With DFT (PBE), we obtain for LaFe3Si2 (space group P6/mmm) (+2.4% biaxial strain in the (0001) plane) a lattice constant a of 5.431 Å, a density of 6.508 g/cm³, a mean distance to the nearest neighbour of 2.519 Å, a shortest distance from La to its first shell of neighbours of 3.136 Å and a longest distance from La to its first shell of neighbours of 3.264 Å.
Calculations on In₂GaAlP₄ (space group I4̄, tetragonal) with DFT (PBEsol) yield a lattice constant a of 5.669 Å, a lattice constant c of 11.27 Å, a density of 4.128 g/cm³, a mean distance to the nearest neighbour of 2.408 Å, a shortest distance from Ga to its first shell of neighbours of 2.363 Å and a longest distance from Ga to its first shell of neighbours of 2.363 Å.
Calculations on NbVP₂ (space group Imm2, orthorhombic) (-3% (001) biaxial strain) with DFT (PBE) yield a lattice constant a of 3.147 Å, a lattice constant b of 3.188 Å, a lattice constant c of 11.40 Å, a density of 5.974 g/cm³, a mean distance to the nearest neighbour of 2.418 Å and a shortest distance from V to its first shell of neighbours of 2.390 Å.
Calculations on SbNbS₄ (space group Cm, monoclinic) with r2SCAN+D3(BJ) yield a lattice constant a of 12.27 Å, a lattice constant b of 3.450 Å, a lattice constant c of 6.302 Å, a density of 4.337 g/cm³, a mean distance to the nearest neighbour of 2.484 Å and a β of the conventional cell of 100.1 °.
With PBE+D3(BJ), we obtain for Sb2Se3 (space group Pnma) (+0.75% uniaxial strain along [010]) a lattice constant a of 11.65 Å, a lattice constant b of 4.019 Å, a lattice constant c of 11.28 Å, a density of 6.042 g/cm³, a mean distance to the nearest neighbour of 2.693 Å and a shortest distance from Sb to its first shell of neighbours of 2.641 Å. As measured, Sb2Se3 (Pnma) has a = 11.68 Å (300 K, on the paper's own axes). As measured, unstrained Sb2Se3 (Pnma) has a density of 5.81 g/cm³ (300 K).
With DFT-LDA, we obtain for ordered Mg₀.₅Cd₀.₅Te (space group P3m1, trigonal) (+1.5% [112̄0] uniaxial strain) a lattice constant a of 4.521 Å, a lattice constant c of 7.368 Å, a density of 4.936 g/cm³, a mean distance to the nearest neighbour of 2.769 Å, a shortest distance from Cd to its first shell of neighbours of 2.784 Å and a longest distance from Cd to its first shell of neighbours of 2.791 Å.
Calculations on TaMoS₃Se (space group P3m1, trigonal) with PBE+D3(BJ) yield a lattice constant a of 3.257 Å, a lattice constant c of 12.19 Å, a density of 6.703 g/cm³, a mean distance to the nearest neighbour of 2.455 Å, a shortest distance from Mo to its first shell of neighbours of 2.423 Å and a longest distance from Mo to its first shell of neighbours of 2.424 Å.
With PBE+U, we obtain for EuPd₂Ag₃ (space group P6₃22, hexagonal) a lattice constant a of 5.184 Å and a lattice constant c of 9.977 Å.
With PBE+D3(BJ), we obtain for ZrGeTe (space group P4/nmm) (-1.2% uniaxial strain along [001]) a lattice constant a of 3.859 Å, a lattice constant c of 8.391 Å, a density of 7.745 g/cm³, a mean distance to the nearest neighbour of 2.841 Å, a shortest distance from Te to its first shell of neighbours of 2.941 Å and a longest distance from Te to its first shell of neighbours of 3.384 Å. Experimentally, unstrained ZrGeTe (tetragonal ZrSiS-type, P4/nmm) has a = 3.866, c = 8.599 Å (single crystal, X-ray diffraction). Experimentally, unstrained ZrGeTe (tetragonal, P4/nmm) has a density of 7.51 g/cm³ (directly measured, not X-ray).
With DFT (PBEsol), we obtain for delta-WN (space group P-6m2) (+1% biaxial strain in the (0001) plane) a lattice constant a of 2.876 Å, a lattice constant c of 2.856 Å, a density of 16.06 g/cm³, a mean distance to the nearest neighbour of 2.190 Å, a shortest distance from W to its first shell of neighbours of 2.190 Å and a longest distance from W to its first shell of neighbours of 2.190 Å. Measurements on unstrained WN (delta, hexagonal, P-6m2) find a = 2.893, c = 2.826 Å. Measurements on unstrained WN (hexagonal, P-6m2) find a density of 15940 kg/m³.
Calculations on HfCl₄ (space group P2/c, monoclinic) (-1% [001] uniaxial strain) with PBE+D3(BJ) yield a lattice constant a of 6.293 Å, a lattice constant b of 7.423 Å, a lattice constant c of 6.113 Å, a density of 3.918 g/cm³, a mean distance to the nearest neighbour of 2.374 Å and a shortest distance from Hf to its first shell of neighbours of 2.308 Å. In experiments on HfCl4 (P2/c), a = 6.327, b = 7.377, c = 6.2 Å (diffraction, on the paper's own axes). In experiments on unstrained HfCl4 (P2/c), the density is 3.9 g/cm³.
Calculations on ordered Cd₀.₂₅Zn₀.₇₅Te (space group P3m1, trigonal) with DFT (PBE) yield a lattice constant a of 4.421 Å, a lattice constant c of 14.61 Å, a density of 5.498 g/cm³, a mean distance to the nearest neighbour of 2.693 Å, a shortest distance from Cd to its first shell of neighbours of 2.796 Å and a longest distance from Cd to its first shell of neighbours of 2.838 Å.